DFT results

RbKNiF5 in Cmcm / r²SCAN / net magnetic moment 0.1 μB per atom
SnAu4Ag in P-6m2 / GGA-PBEsol / density of states within about 0.2 eV of the Fermi level 0.230 states/eV per atom
WTe2, 2D form / PET-OMAD-S (machine-learned potential) (remark: without LO-TO splitting) / highest zone-center phonon frequency 244 cm⁻¹
rock-salt LaSb / PET-MAD-S 1.6 (machine-learned potential) / shear modulus (Hill average) 29.90 GPa / Young's modulus (Hill average) 73.95 GPa / elastic constant C11 116.0 GPa / elastic constant C12 12.21 GPa / elastic constant C44 20.31 GPa
tetragonal AgI in P4/nmm, +1.5% equibiaxial strain in (001) / GFN1-xTB (tight binding) (remark: doubtful: it relaxed to a cell whose proportions differ from the given one's by over 8%; without LO-TO splitting) / highest zone-center phonon frequency 133 cm⁻¹ [observed: AgI (P63mc): highest zone-centre phonon = 112 cm⁻¹ (nanostructure, Raman scattering)]
ordered Cd0.25Zn0.75O in P-43m / SevenNet-0 (machine-learned potential) / shear modulus (Hill average) 31.52 GPa / Young's modulus (Hill average) 87.01 GPa / elastic constant C11 141.3 GPa / elastic constant C12 111.1 GPa / elastic constant C44 51.35 GPa
rutile WO2 / GGA-PBEsol / formation energy -2.0 eV per atom [observed: WO2 (P21/c): formation enthalpy = -589.5 kJ/mol (298.15 K)]
SnPbTe2 in Pmma, -0.5% equibiaxial strain in (001) / optB88-vdW / energy relative to the unstrained cell 0.228 meV/atom / mean in-plane stress, positive in tension -0.265 GPa